Simulation summary

* orthorhombic TaLi3O4 (space group Pmn2_1, no. 31), under 7.5 GPa: DFT-HSE06 cell volume per atom 9.8 Å^3/atom; vs measured: TaLi3O4 (C2/c) at ambient pressure: volume = 9.43 Å³/atom (293 K, diffraction)